[r2SCAN meta-GGA] rhombohedral Zr₃Al₄O₁₂ (No. 148): mean electron effective mass = 1.48 electron masses
[DFT (PBEsol)] tetragonal Al₂SrTe₄ (No. 125): mean electron effective mass = 0.26 electron masses
[DFT (PBEsol)] Mn3Ni (I4/mmm), (100) surface, 5.2 Å film (remark: doubtful): mean distance to the nearest neighbour = 2.402 Å, distance between the film's outermost nuclei = 3.596 Å, shortest distance between two atoms = 2.376 Å
[r2SCAN meta-GGA] monoclinic SnVS₄ (No. 13), neutral S vacancy (next to 2 Sn and 1 V), 24-atom cell, from the pure elements (remark: doubtful: it includes the strain energy of another functional's geometry): formation energy = 0.40 eV
[HSE06 hybrid DFT] PdNiSn2 (P-3m1), (10-10) surface, 13.9 Å film (remark: doubtful): work function = 4.20 eV
[r2SCAN meta-GGA] orthorhombic RuTiSr₄O₈ (No. 65): calculated band gap = 0.00 eV
[HSE06 hybrid DFT] monoclinic ordered Sc₀.₁Ga₀.₁Al₀.₈N (No. 12): hole mass (harmonic mean over directions) = 0.561 m_e, energy of mixing from GaAl4N5 and ScAl4N5 in the Immm structure = -6.242 meV/atom
[DFT (PBEsol)] tetragonal ordered Hf₀.₅Zr₀.₅GeAs (No. 99): density of states within about 0.4 eV of the Fermi level = 0.332 states/eV per atom
[HSE06 hybrid DFT] (001)-oriented orthorhombic Au₂TlRbI₄ surface (No. 23), 8.7 Å film: calculated band gap = 3.86 eV
[r2SCAN meta-GGA] (11-20)-oriented rhombohedral CuAg₂Co surface (No. 160), 6.8 Å film: net magnetic moment = 0.48 μB per atom
[r2SCAN+rVV10] alpha-divanadium pentoxide (No. 59), As dopant on an O site (1-fold site), 1 in 20: calculated widest gap near the Fermi level = 1.401 eV, calculated gap between filled and empty levels = 0.000 eV [measured: undoped V2O5 (Pmmn): optical gap 2.31 eV (powder, diffuse reflectance)]
[DFT (PBEsol)] trigonal In₃Pd₂ (No. 164), Co dopant on a Pd site, 1 in 12: substitution energy = 1.37 eV
[vdW-DF3-opt2] tetragonal SnAg₂Au₉ (No. 123), neutral Ag-on-Au antisite (site 3 of 4), 24-atom cell: density of states within about 0.4 eV of the Fermi level = 0.337 states/eV per atom
[PET-OMat-S (machine-learned potential)] Mg3VRh4 (P4/mmm): formation energy = -0.46 eV per atom
[DFT (PBEsol)] monoclinic MnYBaS₄ (No. 11), Cs dopant on a Ba site, 1 in 4: substitution energy = 2.50 eV
[r2SCAN meta-GGA] (11-20)-oriented rhombohedral Al₂InBAs₄ surface (No. 160), 5.9 Å film: calculated band gap = 0.24 eV
[PET-OMat-S (machine-learned potential)] monoclinic AlCu₂Pt (No. 12): formation energy = -0.43 eV per atom
[DFT (PBEsol)] Ca3Sn (P63/mmc), (10-11) surface, 8.2 Å film: density of states within about 0.2 eV of the Fermi level = 1.023 states/eV per atom
[SCAN] wurtzite indium monoarsenide, Ta dopant on an In site, 12.5% Ta: net spin moment of the cell = 1.969 μB, largest spin moment on one atom = 1.103 μB
[rev-vdW-DF2] SnPbTe₂, thin film exposing the (11-20) face, about 9 Å thick ({110} on the underlying cubic axes), with S for the outermost Te: electron affinity = 3.67 eV
[PBEsol+U] rhombohedral ordered CaMg₁.₅Zn₀.₅ (No. 166): density of states within about 0.4 eV of the Fermi level = 0.661 states/eV per atom
[HSE12s] trigonal Cr₂Hf₄CN₅ (No. 164): largest spin moment on one atom = 2.707 μB
[r2SCAN meta-GGA] tetragonal NiNb (No. 129): volume = 14.4 Å³ per atom
[DFT (PBEsol)] ThRuSi3 (I4mm), (100) surface, 6.3 Å film: density of states within about 0.2 eV of the Fermi level = 0.441 states/eV per atom
[optB88-vdW] orthorhombic ZnPd₃La₂Ge₄ (No. 21), Cu dopant on a Ge site (site 2 of 3), 1 in 12 (remark: doubtful: it includes the strain energy of another functional's geometry): substitution energy = 0.60 eV
[DFT (PBEsol)] rhombohedral trisilver arsenate (No. 161): volume = 14.2 Å³ per atom [measured: Ag3AsO4 (P-43n): volume 14.31 Å³/atom (diffraction)]
[r2SCAN meta-GGA] sinoite (disilicon dinitride oxide), vanadium dopant on a Si site, 1 in 16: lattice constant a = 8.958 Å, lattice constant b = 5.514 Å, lattice constant c = 4.877 Å, mean distance from the doped site to its 4 nearest neighbours = 1.834 Å, change in volume per atom = 1.475 %
[DFT-LDA] Ca2Hf3O8 (C2/m), (110) surface, 16.4 Å film (remark: doubtful: it includes the strain energy of another functional's geometry): surface energy = 1.32 J/m²
[HSE06 hybrid DFT] (100)-oriented monoclinic SnK₂Br₄ surface (No. 12), 6.2 Å film: ionization potential = 5.54 eV
[HSE06 hybrid DFT] (001)-oriented orthorhombic ZnNi₄O₅ surface (No. 71), 21.9 Å film (remark: not the ground state): electron affinity = 3.22 eV
[optB86b-vdW] (001)-oriented orthorhombic germanium(IV) oxide surface (No. 62), 12.2 Å film: calculated smallest direct gap = 0.973 eV [measured: bulk GeO2 (rutile, P42/mnm): band gap 4.68 eV]
[r2SCAN meta-GGA] tetragonal SnPt₂MgSr (No. 119): volume = 22.2 Å³ per atom